DFT results

Q: What does DFT (PBEsol) give for wurtzite GeC ((0001) in-plane biaxial strain of -2.25%)?
A: The lattice constant a is 3.145 Å, the lattice parameter c is 5.321 Å, the volumetric mass density is 6.167 g/cm^3, the mean nearest-neighbour distance is 1.941 Å, the shortest C–neighbor distance in the first coordination shell is 1.941 Å and the maximum first-shell C–neighbour separation r_max is 1.976 Å.

Q: What does r2SCAN meta-GGA give for Ag₂SnSbTe₄ in No. 10?
A: The lattice constant a is 7.403 Å, the b is 4.301 Å, the lattice parameter c is 7.470 Å, the volumetric mass density is 7.164 g/cm^3, the mean nearest-neighbour distance is 3.012 Å and the angle between the a and c axes of the conventional cell is 109.6 degrees.

Task: estimate the r2SCAN meta-GGA result for Ta₃V₃N₁₀ in No. 38.
Answer: lattice constant a 9.964 Å, b 3.835 Å, lattice parameter c 9.865 Å, volumetric mass density 7.362 g/cm^3, mean nearest-neighbour distance 1.906 Å and shortest Ta–neighbor distance in the first coordination shell 1.989 Å

Task: estimate the HSE06 hybrid DFT result for MgZn₂O₃ in No. 164.
Answer: lattice constant a 3.010 Å, lattice parameter c 14.76 Å, volumetric mass density 5.824 g/cm^3, mean nearest-neighbour distance 2.124 Å, shortest Zn–neighbor distance in the first coordination shell 2.137 Å and maximum first-shell Zn–neighbour separation r_max 2.145 Å

Task: estimate the DFT (PBEsol) result for hexagonal close-packed Al.
Answer: lattice constant a 2.841 Å, lattice parameter c 4.670 Å, volumetric mass density 2.744 g/cm^3 and mean nearest-neighbour distance 2.841 Å
In experiments on Al (fcc, Fm-3m), the density is 2.7 g/cm³.

Q: What does r2SCAN meta-GGA give for Sr₆Pt₂Au in No. 162 ((0001) in-plane biaxial strain of -1.2%)?
A: The lattice constant a is 7.439 Å, the lattice parameter c is 7.227 Å, the volumetric mass density is 5.335 g/cm^3, the mean nearest-neighbour distance is 3.018 Å, the shortest Sr–neighbor distance in the first coordination shell is 3.000 Å and the maximum first-shell Sr–neighbour separation r_max is 3.155 Å.

Q: What does r2SCAN meta-GGA give for Ge₂Si₃C₂ in No. 160 (at 4.5 GPa)?
A: The lattice constant a is 3.393 Å, the lattice parameter c is 60.88 Å, the volumetric mass density is 4.161 g/cm^3, the mean nearest-neighbour distance is 2.029 Å, the shortest Ge–neighbor distance in the first coordination shell is 1.963 Å and the maximum first-shell Ge–neighbour separation r_max is 2.344 Å.

Task: estimate the r2SCAN meta-GGA result for W₂Co₃Ag₃ in No. 38 (at 2.5 GPa).
Answer: lattice constant a 4.315 Å, b 5.334 Å, lattice parameter c 9.886 Å, volumetric mass density 12.67 g/cm^3, mean nearest-neighbour distance 2.465 Å and shortest Co–neighbor distance in the first coordination shell 2.287 Å

Q: What does HSE06 hybrid DFT give for Ba₂MgS₂Br₂ in No. 139 ((001) in-plane biaxial strain of +3.6%)?
A: The lattice constant a is 5.141 Å, the lattice parameter c is 16.29 Å, the volumetric mass density is 4.033 g/cm^3, the mean nearest-neighbour distance is 2.853 Å, the shortest Mg–neighbor distance in the first coordination shell is 2.570 Å and the maximum first-shell Mg–neighbour separation r_max is 2.570 Å.

Task: estimate the HSE06 hybrid DFT result for Ti2FePdSb2 in I-42d (at 10 GPa).
Answer: lattice constant a 5.892 Å, lattice parameter c 11.63 Å, volumetric mass density 8.252 g/cm^3, mean nearest-neighbour distance 2.503 Å, shortest Sb–neighbor distance in the first coordination shell 2.496 Å and maximum first-shell Sb–neighbour separation r_max 3.129 Å

Q: What does r2SCAN+rVV10 give for SnGeSeTe in No. 6 ((001) in-plane biaxial strain of +1.5%)?
A: The lattice constant a is 4.795 Å, the b is 4.165 Å, the lattice parameter c is 11.46 Å, the volumetric mass density is 5.774 g/cm^3, the mean nearest-neighbour distance is 2.704 Å and the shortest Ge–neighbor distance in the first coordination shell is 2.519 Å.

Q: What does r2SCAN meta-GGA give for Ti₃VO₈ in No. 21?
A: The lattice constant a is 5.370 Å, the b is 9.416 Å, the lattice parameter c is 5.368 Å, the volumetric mass density is 3.946 g/cm^3, the mean nearest-neighbour distance is 1.925 Å and the shortest O–neighbor distance in the first coordination shell is 1.908 Å.

Task: estimate the r2SCAN+D3(BJ) result for 1T-TaS2 in P-3m1 (+1% uniaxial strain along [11-20]).
Answer: lattice constant a 3.366 Å, lattice parameter c 5.906 Å, volumetric mass density 6.979 g/cm^3, mean nearest-neighbour distance 2.464 Å, shortest Ta–neighbor distance in the first coordination shell 2.464 Å and maximum first-shell Ta–neighbour separation r_max 2.469 Å
In the lab, unstrained TaS2 (1s, P-3m1) shows a density of 7.1 g/cm³ (pycnometry). In the lab, unstrained TaS2 (α, CdI2 type (C6), P-3m1) shows a = 3.346, c = 5.86 Å (X-ray diffraction).

Q: What does r2SCAN meta-GGA give for Y3Pd2Al7 in R-3m (+1% uniaxial strain along [0001])?
A: The lattice constant a is 5.471 Å, the lattice parameter c is 26.22 Å, the volumetric mass density is 4.899 g/cm^3, the mean nearest-neighbour distance is 2.751 Å, the shortest Pd–neighbor distance in the first coordination shell is 2.578 Å and the maximum first-shell Pd–neighbour separation r_max is 2.635 Å.

Task: estimate the HSE06+D3 result for C6H6N4O2 in P-1.
Answer: lattice constant a 5.023 Å, b 7.029 Å, lattice parameter c 10.09 Å, volumetric mass density 1.663 g/cm^3, mean nearest-neighbour distance 1.150 Å and shortest N–neighbor distance in the first coordination shell 1.011 Å
Measurements on it find a = 5.025, b = 7.098, c = 10.12 Å (single crystal, 153 K, single-crystal diffraction, on the paper's own axes).

Task: estimate the HSE06 hybrid DFT result for Ba₃SrSn₂O₆ in No. 164.
Answer: lattice constant a 6.264 Å, lattice parameter c 7.073 Å, volumetric mass density 5.755 g/cm^3 and mean nearest-neighbour distance 2.257 Å